Task: estimate the PBEsol result for sodium tantalate (R3c).
Answer: volume 12 Å³/atom
Experimentally, NaTaO3 (Pnma) has a volume of 11.74 Å³/atom (diffraction).

Q: What does r2SCAN give for CoHfO$_{3}$ (R$\bar{3}$)?
A: The net moment is 0.6 μB/atom.

Q: What does PBE+U give for Eu$_{2}$MgWO$_{6}$ (Fm$\bar{3}$m)?
A: The net moment is 1.4 μB/atom.

Q: What does PBE give for B1 niobium carbide?
A: The density of states within about 0.2 eV of the Fermi level is 0.370 states/eV per atom, the mean Fermi velocity is 8.027 10⁵ m/s, the shear modulus (Hill average) is 212.0 GPa, the Young's modulus (Hill average) is 515.9 GPa, the elastic constant C11 is 673.9 GPa and the elastic constant C12 is 118.0 GPa.
Measurements on it find a shear modulus of 182 GPa, a Young's modulus of 429 GPa (polycrystal, 300 K, nanoindentation), a C11 of 620 GPa (rock salt, single crystal) and a C12 of 200 GPa (rock salt, single crystal).

Q: What does r2SCAN give for silicon carbide (P$\bar{6}$m2)?
A: The density of states within about 0.2 eV of the Fermi level is 0.263 states/eV per atom and the mean Fermi velocity is 11.38 10⁵ m/s.

Task: estimate the PET-OMat-S (machine-learned potential) result for Pb$_{2}$Si$_{4}$CGe$_{5}$ (P3m1) (remark: without LO-TO splitting).
Answer: top optical phonon 696 cm-1

Q: What does WC give for NiAs-type vanadium phosphide?
A: The density of states within about 0.2 eV of the Fermi level is 0.649 states/eV per atom and the mean Fermi velocity is 2.347 10⁵ m/s.

Task: estimate the PET-OMat-S+D3(BJ) (machine-learned potential) result for KNaNiF$_{4}$ (I4mm) (uniaxial strain ∥ [110]: -2%).
Answer: energy relative to the unstrained cell 1.158 meV/atom and uniaxial stress, positive in tension -1.332 GPa